Computed values

Rb4LiInSn3 intermetallic (Cc, monoclinic) by HSE => calculated least direct gap 1.14 eV, calculated band gap with spin-orbit coupling 1.02 eV
iron nickel platinum silicide Fe4Ni3PtSi16 (I4/mmm, tetragonal) by r²SCAN => formation energy -0.29 eV/atom
Bi2Pt2O7 (Fd-3m) by r²SCAN => volume 12.9 Å³/atom [measured: volume 12.68 Å³/atom (diffraction)]
SrCaS2 (I41/amd) by r²SCAN => volume 25.4 Å³/atom